Computed values

Measurements on CuCo2S4 (Fd-3m) at ambient pressure find a volume of 15.14 Å³/atom (diffraction).
Q: What does LDA give for carrollite (copper cobalt sulfide) (at 10 GPa)?
A: The cell volume per atom is 13.3 Å^3/atom.